Calculated properties

D023 hafnium trialuminide / revTPSS / E_form -0.42 eV atom⁻¹; vs experiment: formation enthalpy -148 kJ/mol (give or take 0.021, at 300 K, by direct drop calorimetry)
tetragonal scandium monocarbide (I4/mmm) / DFT (r2SCAN) / E_form -0.19 eV atom⁻¹
TaMn2B4 (Immm) / DFT (r2SCAN) / E_form -0.60 eV atom⁻¹
cubic Mn₂₄Al₅ (I-43m) / DFT (r2SCAN) / E_form -0.05 eV atom⁻¹
orthorhombic Sr₂SnS₅ (P2₁2₁2) / hybrid DFT (HSE06) / E_form -1.35 eV atom⁻¹
triclinic Ag₂GaBSe₄ (P1) / r²SCAN+rVV10 / E_form -0.32 eV atom⁻¹
rhombohedral Ti₂Cu₂Be₁₅ (R-3m) / DFT (r2SCAN) / E_form -0.20 eV atom⁻¹
orthorhombic DyFeC₂ (Amm2) / DFT (r2SCAN) / E_form -0.30 eV atom⁻¹
cubic ordered W₀.₇₅Mo₀.₂₅ (Fm-3m) / DFT (r2SCAN) / E_form 0.00 eV atom⁻¹
BaGd2O4 (Pnma) / DFT (r2SCAN) / E_form -3.48 eV atom⁻¹
Sr2Rh5B4 (Fmmm) / DFT (r2SCAN) / E_form -0.64 eV atom⁻¹
tetragonal ordered MgTe₀.₅Se₀.₅ (P-4m2) / DFT (r2SCAN) / E_form -1.24 eV atom⁻¹
trigonal Sb₄As₂Se₃ (P-3m1) / optB86b-vdW / E_form -0.14 eV atom⁻¹
tetragonal TmTiGe (P4/nmm) / DFT (r2SCAN) / E_form -0.81 eV atom⁻¹
monoclinic ordered Zr₀.₅Ti₀.₅Se₂ (P2/m) / r²SCAN+rVV10 / E_form -1.42 eV atom⁻¹
cubic Sr₂AuSb (Fm-3m) / DFT (r2SCAN) / E_form -1.07 eV atom⁻¹